cobalt tellurite (001) surface (Pnma, orthorhombic), 7.9 Å thick by DFT-PBEsol (remark: not the ground state; doubtful: the gap is so narrow that the bands may be crossed or inverted) -> calculated band gap E_g 0.05 eV
Y4In5Se3 (C2/m, monoclinic) by mBEEF -> N(E) within ~0.4 eV of E_F 0.384 states/eV per atom
Hf3Pt2PdZnIn2 (010) surface (Amm2, orthorhombic), 6.4 Å thick by DFT-HSE06 -> electron work function 4.28 eV
wolframite-type gallium tantalate (P2/c, monoclinic), C incorporated on the O sublattice (C_O) (next to 2 Ga and 1 Ta), 12.5% C-doped by DFT (LDA) -> calculated widest DOS gap near the Fermi level E_F 1.724 eV, calculated HOMO-LUMO gap 1.724 eV; vs experiment: undoped GaTaO4 (P2/c): band gap 4.61 eV (powder, diffuse reflectance)
Mg3Cd4Se2Te5 (P1), Ga substituting for Cd (site 1 of 4), 1 in 8 by DFT-r2SCAN -> substitution energy 1.26 eV
Ta3Mo (Fm-3m, cubic), neutral Mo vacancy (V_Mo), 32-atom supercell, Ta-rich conditions by DFT (LDA) (remark: doubtful: it includes the strain energy of another functional's geometry) -> ΔE_f 4.16 eV
Fe2PtNiN (P4/mmm, tetragonal), Pd incorporated on the Ni sublattice (Pd_Ni), 1-in-6 replacement by DFT-r2SCAN -> unit-cell parameter a 3.855 angstrom, unit-cell parameter c 3.848 angstrom, average bond length at the dopant site (2 nearest neighbors) 2.064 angstrom, relative variation of the volume per atom 1.625 %
Au4Ga3Sb3 (P3m1, trigonal), In incorporated on the Au sublattice (In_Au) (site 3 of 4), 1-in-12 replacement by optPBE-vdW -> N(E) within ~0.4 eV of E_F 0.388 states/eV per atom
Ta2Se (P4/nmm, tetragonal), Y incorporated on the Ta sublattice (Y_Ta) (14-fold site), 1-in-16 replacement by rev-vdW-DF2 -> N(E) within ~0.4 eV of E_F 0.575 states/eV per atom
Ba2SrZn2Ga2 (R-3m, rhombohedral), neutral Sr vacancy (V_Sr), 28-atom simulation cell, with respect to the elemental phases by r2SCAN+rVV10 -> ΔE_f 3.36 eV
HfTiC2 (Pmmn), (100) surface, 9.5 Å film by BLYP (remark: doubtful: it includes the strain energy of another functional's geometry) -> γ_surf 3.02 J m-2
La2IrAg (R-3m), (11-20) surface, 4.2 Å film by vdW-DF-cx -> N(E) within ~0.2 eV of E_F 0.638 states/eV per atom